Simulation summary

At the vdW-DF-C09 level, CdCl2-type manganese dichloride (remark: not the ground state) shows a bulk modulus of 30 GPa. When it is measured, the bulk modulus is 17.8 GPa.
At the DFT-PBEsol level, orthorhombic SnSi2Ge3 in Imm2 (-3% [010] uniaxial strain) shows an elastic strain energy of 8.502 meV atom⁻¹ and a uniaxial stress (+ tensile, − compressive) of -3.942 GPa.
At the HSE06@PBE level, monoclinic Pb2SeSO6 in Pm (under biaxial strain of -1% in the (010) plane) shows a calculated minimum direct band gap of 4.130 eV.
At the mBJ level, trigonal GaAl2B3N6 in P3m1 (+4.5% shear deformation between [11-20] and [1-100]) shows a reciprocal of the direction-averaged inverse hole effective mass of 0.795 m_e.
At the DFT (LDA) level, orthorhombic Pb3SnTi2O9 in Pmm2 shows a cell volume per atom of 12.5 Å3/atom.
According to DFT-PBE, tetragonal PbTi2SnO6 in P4/mmm (remark: doubtful) has an electron band mass of 0.69 m_e.
At the DFT-PBEsol level, cubic germanium(II) telluride shows a bulk modulus of 56 GPa. Experiment gives GeTe (R3m) a bulk modulus of 36.7 GPa (resonant ultrasound spectroscopy at room temperature).
At the DFT (LDA) level, trigonal Ge2BiScO5 in P3m1 shows a density of states N(E) averaged over approximately E_F ± 0.2 eV of 0.249 states/eV per atom.
According to rev-vdW-DF2, trigonal Sn2GeSe6 in P-31m (remark: without LO-TO splitting) has an ω_max(Γ) of 246 1/cm.
According to DFT (LDA), a free-standing 2D crystal of ordered BaSn0.5Ge0.5Se2 (remark: doubtful) has a valence band maximum below the vacuum level of 3.36 eV.
At the DFT-PBE level, orthorhombic ordered Hf0.5Ti0.5Ge in Pmma (-3.6% [001] uniaxial strain) shows a density of states N(E) averaged over approximately E_F ± 0.2 eV of 0.481 states/eV per atom.
At the DFT-r2SCAN level, chalcopyrite LiInSe2 in I-42d shows an electron band mass of 0.25 m_e.
According to SevenNet-l3i5+D3(BJ) (machine-learned potential), monoclinic SnSiGeAs4 in P2 (under biaxial strain of -0.5% in the (001) plane) has an elastic strain energy of 0.268 meV atom⁻¹ and an average in-plane normal stress (+ tensile, − compressive) of -0.357 GPa.
According to PET-OMat-S (machine-learned potential), orthorhombic Sr2InPS6 in Pmm2 has an E_form of -0.93 eV/atom.
At the PBE+D3(BJ) level, monoclinic ordered GaSe0.75S0.25 in Pm (remark: doubtful) shows an ε_∞ (isotropic average) of 7.641 and a direction-averaged n(0) of 2.764. Measurements on GaSe0.75S0.25 (alloy, P-6m2) find a refractive index of 2.78 (in the basal plane, 300 K, near-normal reflectance).
At the SevenNet-0+D3(BJ) (machine-learned potential) level, cubic titanium orthosilicate (TiSiO4) in F-43m (biaxially strained by +1.5% in the (001) plane, cell otherwise fixed) shows an elastic strain energy of 7.040 meV atom⁻¹ and an average in-plane normal stress (+ tensile, − compressive) of 3.517 GPa.